Simulation summary

VSn2PtSe8 (P3m1) | HSE | calculated band gap 0.00 eV
barium strontium zinc phosphide (BaSrZnP₂) (Cmc2₁) | PBE0 | calculated band gap 1.97 eV
Ba2ZnWO6 (Fm-3m) | HSE | calculated band gap 4.55 eV
Cu3Au-type PtNi$_3$, opposite spins on successive (111) layers | HSEsol | calculated band gap 0.00 eV
Zn$_2$GeAs$_3$ (Cm) | HSE | calculated band gap 0.00 eV
A15 Mo$_3$Sn (Pm$\bar{3}$n) | PBEsol+DMFT | calculated band gap 0.00 eV
NaBiTi$_2$O$_6$ (R3), -1.2% biaxial strain parallel to (0001) | r²SCAN | calculated band gap 2.98 eV [measured: unstrained NaBiTi2O6 (alloy, R3c): band gap 3.26 eV (diffuse reflectance)]
HfN (P6$_3$/mmc), under uniaxial strain of -0.75% in the [0001] direction | HISS | calculated band gap 0.00 eV [measured: unstrained HfN (Fm-3m): band gap 0 eV (a metal, no gap)]
C$_{10}$H$_8$N$_2$ (P2$_1$/c), under uniaxial strain of +1% in the [001] direction | RS-DDH | calculated band gap 5.81 eV
Ni$_4$AgSe$_8$ (F$\bar{4}$3m), under uniaxial strain of +1.6% in the [111] direction | r²SCAN | calculated band gap 0.00 eV
Li$_2$SnI$_4$ (P$\bar{1}$), P$\bar{1}$ ordering | HSE | calculated band gap 2.90 eV
Cs$_2$CuF$_4$ (I4/mmm) | PBEsol+DMFT | calculated band gap 5.67 eV
TiTaNiGa5 (P4/mmm) | HSE12 | calculated band gap 0.00 eV
Tl$_2$TeO$_2$F$_4$ (I4/m) | DD-r2SCANH | calculated band gap 5.63 eV
Hf$_4$GaO$_8$ (F$\bar{4}$3m), -0.5% biaxial strain parallel to (001) | HSE | calculated band gap 0.00 eV
TiMnIrRu (P4/nmm) | HSE | calculated band gap 0.00 eV
CrNi$_6$Sb (P4/mmm) | WC | calculated band gap 0.00 eV
Zr$_3$SnSe$_2$Te$_6$ (P2/m) | HSE | calculated band gap 0.00 eV
cubic Laves phase ScCo$_2$ | HSE (remark: doubtful: the cell isn't fully relaxed) | calculated band gap 0.00 eV [measured: band gap 0 eV (MgCu2 type, a metal, no gap)]
Fe$_5$Ge (P$\bar{3}$m1), lattice fixed to that of Fe$_5$Sn | PBEsol+DMFT | calculated band gap 0.00 eV
PPbF7 (P-1) | HSE | calculated band gap 7.21 eV
Hf$_4$Se$_7$Te (P3m1), -1.5% biaxial strain parallel to (0001) | rVV10 | calculated band gap 0.00 eV
Ag$_3$AsSe$_3$ (R3c), -1.5% biaxial strain parallel to (0001) | HSE06@PBE | calculated band gap 1.27 eV
ZrNi2Si2 (I4/mmm), +2.25% shear strain between [100] and [001] | r2SCAN+rVV10 | calculated band gap 0.00 eV
Ti$_3$Al$_3$CN$_5$ (P3m1) | OFR2 | calculated band gap 0.00 eV
BeMg4Te5 (I-4) | r²SCAN | calculated band gap 3.02 eV
O (P4$_2$/mnm), under 8 GPa pressure | HSE06+D3 | calculated band gap 2.46 eV
CaVSe3 (Pnma) | HSE | calculated band gap 0.00 eV
Sc2Ir3PdSi4 (P-4m2), on the lattice of La2Ir3PdSi4 | HSEsol | calculated band gap 0.00 eV
Zr$_4$C$_3$O (R$\bar{3}$m) | BEEF-vdW | calculated band gap 0.00 eV
GaB2N2P (P3m1) | MN15 | calculated band gap 2.95 eV
lead iron molybdenum oxide (Pb₂FeMoO₆) (I4/m) | HSE (remark: doubtful) | calculated band gap 0.00 eV